Calculated properties

cubic europium titanate | r2SCAN0 | average volume per atom: 11.7 Å^3/atom; vs lab value: volume 11.91 Å³/atom (diffraction)
pyrophanite (MnTiO3) [R-3] | r2SCAN0 | average volume per atom: 10.7 Å^3/atom; vs lab value: volume 10.89 Å³/atom (diffraction)
Heusler Mn2VAl | r2SCAN | average volume per atom: 13.9 Å^3/atom
Ni3Ti-type ZrPd3 | BLYP | average volume per atom: 17.2 Å^3/atom; vs lab value: volume 15.74 Å³/atom (diffraction)
monoclinic TlAsSe2 [P2_1/c] | vdW-DF-cx | average volume per atom: 26.5 Å^3/atom; vs lab value: volume 27.29 Å³/atom (293 K, diffraction)
weissbergite (thallium antimony sulfide) | HSE06+D3 | average volume per atom: 25.4 Å^3/atom; vs lab value: volume 26.66 Å³/atom (diffraction)
orthorhombic Ag5SbS4 [Cmc2_1] | HSE06+D3 | average volume per atom: 19.8 Å^3/atom; vs lab value: volume 20.87 Å³/atom (diffraction)
dioptase (CuSiO3·H2O) | PBE0 | average volume per atom: 10.0 Å^3/atom; vs lab value: volume 9.99 Å³/atom (diffraction)
Rb2ZrF6 [P-3m1] | rev-vdW-DF2 | average volume per atom: 17.3 Å^3/atom; vs lab value: volume 17.60 Å³/atom (diffraction)
A15 Mo3Al [Pm-3n] | PBE | average volume per atom: 15.3 Å^3/atom
Mg3Sb2 [P-3m1] | PET-MAD (a learned potential that was trained on r2SCAN), at its own relaxed structure and not DFT's | average volume per atom: 26.1 Å^3/atom; vs lab value: volume 26.18 Å³/atom (diffraction)
monoclinic NaSb [P2_1/c] | HSEsol | average volume per atom: 29.0 Å^3/atom; vs lab value: volume 29.80 Å³/atom (diffraction)
corundum-type Mg4Ta2O9 | r2SCAN0 | average volume per atom: 10.6 Å^3/atom; vs lab value: volume 10.82 Å³/atom (diffraction)
orthorhombic Th2Se5 [Pbcn] | PBEsol | average volume per atom: 23.7 Å^3/atom; vs lab value: volume 24.07 Å³/atom (diffraction)
antifluorite diberyllium boride | SCAN | average volume per atom: 7.9 Å^3/atom; vs lab value: volume 8.49 Å³/atom (diffraction)
perovskite terbium scandate | rVV10 | average volume per atom: 12.7 Å^3/atom; vs lab value: volume 12.39 Å³/atom (diffraction)